Calculated properties

PBEsol+SOC run on ZnCrO3 in R-3 finished: net magnetization = 0.4 μB/atom
r2SCAN run on GaNi2Ta in #123, in the VNi2Ga lattice finished: in-plane ρλ product = 5.997 10⁻¹⁶ Ω m², bulk resistivity × MFP, c direction = 8.741 10⁻¹⁶ Ω m²
LDA run on HfZrB4 in Immm, on the lattice of HfTaB4 finished: density of electronic states g(E) within roughly 0.2 eV on either side of the Fermi level = 0.101 states/eV per atom
r2SCAN run on VBaF6 in #166 (remark: without LO-TO splitting) finished: highest-frequency Γ mode without LO–TO splitting = 623 cm-1
r2SCAN run on Ni2Mo in #227 (remark: doubtful) finished: electron-phonon coupling strength λ = 0.185, 300 K electron mean free path = 3.557 nm
r2SCAN+D3(BJ)-ATM+SOC run on ordered Ba0.5Ca0.5AgAs0.5P0.5 in #12 (remark: doubtful: it includes the strain energy of another functional's geometry) finished: E_form = -0.9 eV/atom
r2SCAN run on ZrW2AlC2 in P63/mmc finished: E_form = -0.4 eV/atom
r2SCANh+SOC run on ordered Hf0.5Ti0.5O2 in #119 finished: calculated band gap = 3.5 eV [observed: Hf0.5Ti0.5O2 (orthorhombic, Pbcn): optical gap = 3.42 eV (nanostructure, nanocrystalline sputtered film, allowed indirect transition, optical transmission)]
r2SCAN run on MnPdSrSi2 in #22 (remark: doubtful) finished: highest Γ-point phonon frequency of the simulation cell = 310.4 cm-1
HSE06 run on Al2InN3 in #164, at p = 1.5 GPa finished: calculated band gap = 3.9 eV
HSE06 run on ordered W0.25Mo0.75C in #187 (remark: doubtful: it includes the strain energy of another functional's geometry) finished: E_form = -0.2 eV/atom
MACE-MPA-0 (machine-learned potential) run on tetrataenite (FeNi), +3% uniaxial deformation along [100] finished: volume per atom = 12 Å³ per atom [observed: unstrained FeNi (P4/mmm): volume = 11.49 Å³/atom (diffraction)]
BEEF-vdW run on NiLa2Ge3 in #25 finished: volume per atom = 23 Å³ per atom
HSE06 run on B19 VPt in Pmma, +4.5% uniaxial strain along [001] finished: lowest optical phonon frequency at Γ (imaginary shown as negative) = -84.57 cm-1
CAM-B3LYP run on Al2Ga3BAs6 in #156, (0001)-plane biaxial strain: +1.6% finished: calculated lowest direct bandgap = 3.168 eV, strain energy E_s = 6.348 meV/atom, direction-averaged in-plane stress σ_ip (positive for tension) = 2.902 GPa
EAM (force field) run on Au3Ag4 in Immm, +3.6% uniaxial strain along [010] finished: lowest optical phonon frequency at Γ (imaginary shown as negative) = 29.98 cm-1